r2SCAN meta-GGA gives intermetallic Eu2Pd3AuGa4 [P4mm, tetragonal] an average volume per atom of 20 Å3/atom.

r2SCAN meta-GGA gives YFeO3 [P63/mmc] a shear modulus G of 71 GPa and a Young's modulus of elasticity of 186 GPa.

HSE06 hybrid DFT predicts that rock-salt strontium telluride [Fm-3m, cubic] has a calculated band-gap energy of 2.4 eV. Experiment gives it a smallest direct gap of 3.6 eV (optical spectroscopy).

G₀W₀@HSE06 with spin-orbit coupling gives the strontium tin telluride SrSn3Te4 [P4/mmm, tetragonal] an E_inv (G0W0, negative for inverted bands) of 0.37 eV and an energy margin of the class assignment at the G0W0 level of 0.37 eV.

r2SCAN+D4 predicts that the (110) surface plane of perfluoroethane (C2F6) [C2/m, monoclinic] has a surface energy of 0.1 J/m2.

r2SCAN+rVV10 gives the strontium hafnium oxide Sr6HfO8 [Fm-3m, cubic] a shear modulus G of 61 GPa and a Young's modulus of elasticity of 150 GPa.

r2SCAN meta-GGA gives pyrochlore Y2Ti2O7 [Fd-3m] a ρ of 4.98 g cm⁻³, a formation energy ΔEcp relative to the most competing phases of 9 meV atom⁻¹ and a cohesive energy (E_coh) of 7.05 eV/atom. Measurements on Y2Ti2O7 (Fd-3m) find a density of 5.03 g/cm³ (pyrochlore, directly measured density).

r2SCAN+U+rVV10 gives the cadmium manganese iodide Cd2MnI6 [P-31m, trigonal] an average volume per atom of 35 Å3/atom.